We ran HISS on cubic FeGeRuTi (F-43m) (uniaxial ε_[001] = +3%, ε_⊥ = 0) and found that its calculated minimum direct energy gap is 1.958 eV, its E_strained − E_unstrained is 14.89 meV/atom and its uniaxial stress σ (positive in tension) is 12.11 GPa. When Ge5SSe3Te (R3m) (at 6 GPa) is calculated with revTPSS, the calculated minimum direct energy gap is 0.281 eV. Experimentally, Cu3N (Pm-3m) has a smallest direct gap of 2.22 eV (film, deposited at N2 flow ratio 0.7, 5.0 Pa, Tauc plot). We ran PBEsol on cubic Cu3N ((110) in-plane biaxial strain of +0.8%) (remark: doubtful: the gap is so narrow that the bands may be crossed or inverted) and found that its calculated minimum direct energy gap is 0.565 eV. When half-Heusler LiPZn is calculated with DD-RSH-CAM, the calculated minimum direct energy gap is 2.628 eV. We ran HSE06 on tetragonal As2CaSi (I-42d) and found that its calculated minimum direct energy gap is 2.116 eV. Experimentally, unstrained Cd2Se3Zn (alloy, P63mc) has a band gap of 1.99 eV (295 K, photoluminescence). We ran HISS+SOC on trigonal Cd2Se3Zn (P3m1) (in the Cd2ZnS3 lattice) and found that its calculated minimum direct energy gap is 2.183 eV. Experiment gives Al0.5In0.5N (alloy, wurtzite, P63mc) an optical gap of 2.56 eV (film, sputtered on sapphire, degenerate n-type 10^20-10^21 cm-3, Burstein-Moss shifted). When InAlN2 (P3m1) (-1.5% uniaxial strain along [0001]) is calculated with DSH, the calculated minimum direct energy gap is 2.073 eV. We ran r²SCAN+D3(BJ)-ATM on LuCuSe2 (Pnma) and found that its calculated minimum direct energy gap is 1.671 eV. We ran HSE06+D3(BJ) on C2H2O4 (P21/c) (at 1 GPa) and found that its calculated minimum direct energy gap is 5.265 eV. We ran PBEsol on CdZn3Se2Te2 (Pm) (-3.6% biaxial strain in the (010) plane) and found that its calculated minimum direct energy gap is 0.519 eV. When rhombohedral GaInN4Y2 (R3m) (uniaxially strained by +3.6% along [11-20]) is calculated with PBEsol, the calculated minimum direct energy gap is 0.697 eV. When Ga4Al3N7 (R3m) is calculated with HISS, the calculated minimum direct energy gap is 4.600 eV and the hole conductivity effective mass (directional harmonic mean) is 0.677 m0.